At the SevenNet-0 (machine-learned potential) level, Cr3S4-type Co3Se4 shows a volume of 16.3 Å³/atom. Experiment gives it a volume of 16.40 Å³/atom (diffraction).

At the HSE06@PBE level, monoclinic Ga3Al2P3As2 in Cm shows a calculated widest gap near the Fermi level of 1.893 eV and a calculated gap between filled and empty levels of 1.893 eV.

According to PBEsol, the (001) surface of NbPt2 in Immm (4.2 Å film) has a work function of 5.49 eV.

At the PW91 level, a monoclinic YNbO4(001) slab in P2/c (t_film = 5.3 Å) shows an ionization energy of 7.12 eV.